Simulation summary

When SrBr2 (Pnma) is measured, the volume is 37.65 Å³/atom (diffraction). the RPA on the volume (on PBEsol's orbitals) gives SrBr2 (space group Pnma) an equilibrium volume V_0 within the random phase approximation (RPA) of 34.15 A^3/atom.

As measured, Zr2N2S (P-3m1) has a volume of 14.43 Å³/atom (diffraction). the RPA on the volume (on PBEsol's orbitals) gives α-Zr2N2S an equilibrium volume V_0 within the random phase approximation (RPA) of 14.46 A^3/atom.

the RPA on the volume (on PBEsol's orbitals) gives NaCuV2O6 (space group R3) an equilibrium volume V_0 within the random phase approximation (RPA) of 10.70 A^3/atom.

In the lab, Mg3As2 (Pn-3m) shows a volume of 22.70 Å³/atom (diffraction). the RPA on the volume (on PBEsol's orbitals) gives beta-Mg3As2 an equilibrium volume V_0 within the random phase approximation (RPA) of 21.25 A^3/atom.

the RPA on the volume (on PBEsol's orbitals) predicts that RbCaBrCl2 (space group P4mm) has an equilibrium volume V_0 within the random phase approximation (RPA) of 32.85 A^3/atom.

As measured, Si (Fd-3m) has a volume of 20.02 Å³/atom (300 K, diffraction). the RPA on the volume (on PBEsol's orbitals) gives diamond cubic Si an equilibrium volume V_0 within the random phase approximation (RPA) of 20.18 A^3/atom.

the RPA on the volume (on PBEsol's orbitals) predicts that Fr2IBr5 (space group C2/m) has an equilibrium volume V_0 within the random phase approximation (RPA) of 38.65 A^3/atom.

the RPA on the volume (on PBEsol's orbitals) gives NaVN2 (space group Cmce) an equilibrium volume V_0 within the random phase approximation (RPA) of 14.58 A^3/atom.

In experiments on Li2SO4·H2O (P21), the volume is 10.33 Å³/atom (diffraction). the RPA on the volume (on PBEsol's orbitals) predicts that Li2SO4·H2O (space group P21) has an equilibrium volume V_0 within the random phase approximation (RPA) of 10.25 A^3/atom.

the RPA on the volume (on PBEsol's orbitals) gives Fr2AgBi (space group Cmcm) an equilibrium volume V_0 within the random phase approximation (RPA) of 44.27 A^3/atom.

In experiments on KZn4SbO7 (P63mc), the volume is 12.50 Å³/atom (293 K, diffraction). the RPA on the volume (on PBEsol's orbitals) gives KZn4SbO7 (space group P63mc) an equilibrium volume V_0 within the random phase approximation (RPA) of 12.60 A^3/atom.

the RPA on the volume (on PBEsol's orbitals) gives Cs2TeI6 (space group P-3m1) an equilibrium volume V_0 within the random phase approximation (RPA) of 44.50 A^3/atom.

the RPA on the volume (on PBE's orbitals) gives Rb2PbF6 (space group P-3m1) an equilibrium volume V_0 within the random phase approximation (RPA) of 17.39 A^3/atom.

the RPA on the volume (on PBEsol's orbitals) predicts that CaMg3GeN4 (space group Cm) has an equilibrium volume V_0 within the random phase approximation (RPA) of 12.86 A^3/atom.

the RPA on the volume (on PBEsol's orbitals) gives CsLiZnO2 (space group I-4m2) an equilibrium volume V_0 within the random phase approximation (RPA) of 15.24 A^3/atom.

the RPA on the volume (on PBEsol's orbitals) gives Fr2MgSnTe4 (space group I-42m) an equilibrium volume V_0 within the random phase approximation (RPA) of 40.09 A^3/atom.